Calculated properties

monoclinic Ag3F5 (#12) by r²SCAN → E_f -1.28 eV per atom
tetragonal LuCoSi (#129), (001) slab by r²SCAN (remark: on (001)) → r²SCAN barrier height Eb for dissociative chemisorption of gaseous N2 0.00 eV
MgGa2GeP4 (Pmn21) by the study of doping limits (r2SCAN, against HSE06's band edges) → p-type pinning energy relative to the VBM 0.68 eV, EC − EF at the n-type doping limit 0.73 eV, min(n-type doping limit below CBM, p-type doping limit above VBM) 0.68 eV
YMgO (Cmce), (401) surface by r²SCAN → work function Φ 3.01 eV
Zr4Mn3Fe3Si2 (P-6m2), (21-30) surface by r²SCAN → specific surface energy 2.13 J m-2
Ti3Fe9Al4 (P4/mmm) by r²SCAN → volume 12.9 Å^3/atom
orthorhombic KY2CuS4 (#63) by r²SCAN → bulk modulus B0 58 GPa
Ba2Sr4C9 (C2/m) by HSE → theoretical band gap 0.90 eV
triclinic trivanadium tetrasulfide (#1) by r²SCAN → G-modulus 47 GPa, Young's modulus 112 GPa
trigonal beryllium chromate (#152) by r2SCAN+rVV10 → E_f -2.14 eV per atom
Cu3As (P63/mmc) by GGA-PBEsol → magnetization M 0.00 Bohr magnetons per atom
tetragonal WP2O7 (#122) by r²SCAN → volume 12.7 Å^3/atom [experiment: WP2O7 (Pa-3): volume 12.56 Å³/atom (diffraction)]
hexagonal KCu3Cr6O12 (#189) by r²SCAN (remark: the magnetic order is undecided) → magnetization M 0.73 Bohr magnetons per atom
monoclinic RbGaS2 (#15) by HSE → theoretical band gap 3.85 eV
triclinic Sr3SnNb8O24 (#1) by r²SCAN → magnetization M 0.00 Bohr magnetons per atom
rhombohedral strontium nickelate (#166) by r2SCAN+U → bulk modulus B0 116 GPa